First-principles data

Within HSE12s+SOC, HfIrCuIn in F-43m is found to have a calculated band gap of 0.0 eV.
Within HSE06, Pd4AuIn in P-1 is found to have a calculated band gap of 0.0 eV.
Within LDA, Pt2Sn in I4/mmm is found to have a calculated band gap of 0.0 eV.
Cs2TeBr3Cl3 in Cm was studied in HSE12, where its calculated band gap equals 3.3 eV.
Rb2P2SO5 in Imm2 (in the unit cell of Cs2P2SO5) was studied in HSE06, where its calculated band gap equals 5.4 eV.
SrLi2GeS2Se2 in C2 (ε_biax = -1% in the (001) plane) was studied in RS-DDH, where its calculated band gap equals 3.0 eV.
MgPbPAs in I212121 was studied in HSE06, where its calculated band gap equals 0.8 eV.
titanium monoaluminide in Cmcm was studied in WC, where its calculated band gap equals 0.0 eV. Experiment gives TiAl (P4/mmm) a band gap of 0 eV (metallic, no gap).
CsK2Cl3 in P-3m1 was studied in DD-RSH-CAM, where its calculated band gap equals 8.7 eV.
Within r2SCAN+SOC, Nb3In in Pm-3n (at 12 GPa) is found to have a calculated band gap of 0.0 eV. Measurements on Nb3In (Pm-3n) at ambient pressure find a band gap of 0 eV (a metal, no gap).
MnBeZn2O4 in I-42m (in the unit cell of MgBeZn2O4) was studied in PBEsol+DMFT, where its calculated band gap equals 2.9 eV.
Within HISS, RhZn2In in I-4m2 is found to have a calculated band gap of 0.0 eV.
Cu4Hg2SiGeS8 in Pm (under uniaxial strain of +1% in the [100] direction) was studied in r2SCAN, where its calculated band gap equals 0.5 eV.
Within HSE06, Sn2Ge3SeTe4 in R3m (-2.4% biaxial (11-20) strain at constant perpendicular cell length) is found to have a calculated band gap of 0.3 eV.
Within HSE06+D3(BJ), Ca4O4Br3Cl in Cm is found to have a calculated band gap of 4.9 eV.
Within r2SCAN, TiCo3Al2 in P4/mmm is found to have a calculated band gap of 0.0 eV.